{"compound": "Zr6Sc2Si", "space_group": "Immm", "method": "HSE06", "computed band gap [eV]": 0.00}
{"compound": "Ta2NbMo8", "space_group": "C2/m", "system": "(100) surface, 7.8 Å film", "method": "HSE06", "computed band gap [eV]": 0.00}
{"compound": "AuPtW", "space_group": "P4/nmm, no. 129", "method": "HSE06", "computed band gap [eV]": 0.00}
{"compound": "Ta2Se", "space_group": "P4/nmm, no. 129", "method": "rev-vdW-DF2", "computed band gap [eV]": 0.00, "lab value": "band gap = 0 eV (a metal, no gap)"}
{"compound": "USSe", "space_group": "Pnma, no. 62", "method": "HSE06", "computed band gap [eV]": 0.00}
{"compound": "RhNi", "space_group": "I41/amd", "system": "(100) surface, 9.0 Å film", "method": "HSE06", "computed band gap [eV]": 0.00}
{"compound": "Sn3RhLa (100)", "space_group": "I4mm, no. 107", "system": "4.7 Å thick film", "method": "HISS+SOC", "computed band gap [eV]": 0.00}
{"compound": "Sn2BaCs2S4", "space_group": "C2/m, no. 12", "method": "HSE06", "computed band gap [eV]": 1.37}
{"compound": "In2AuPd8 (001)", "space_group": "Immm, no. 71", "system": "6.0 Å thick film", "method": "HSE06", "computed band gap [eV]": 0.00}
{"compound": "TiAl8", "space_group": "I4/mmm", "method": "MVS", "computed band gap [eV]": 0.00}
{"compound": "In2ScLu3F14", "space_group": "Imm2, no. 44", "method": "HSE06", "computed band gap [eV]": 5.06}
{"compound": "ZnIrScY (110)", "space_group": "F-43m, no. 216", "system": "7.1 Å thick film", "method": "r2SCAN", "computed band gap [eV]": 0.00}
{"compound": "4Ha-TaSe2", "method": "HSE06+D3(BJ)", "computed band gap [eV]": 0.00, "lab value": "TaSe2 (P63/mmc): band gap = 0 eV (a metal, no gap)"}
{"compound": "MoZnF6", "space_group": "C2/m, no. 12", "method": "HSE06", "computed band gap [eV]": 2.22}
{"compound": "InPt3Rh (001)", "space_group": "Cmcm, no. 63", "system": "5.9 Å thick film", "method": "r2SCAN+D3(BJ)-ATM", "computed band gap [eV]": 0.00}
{"compound": "CrCuBaTe3 (010)", "space_group": "P21/m, no. 11", "system": "4.2 Å thick film", "method": "r2SCAN", "computed band gap [eV]": 0.19}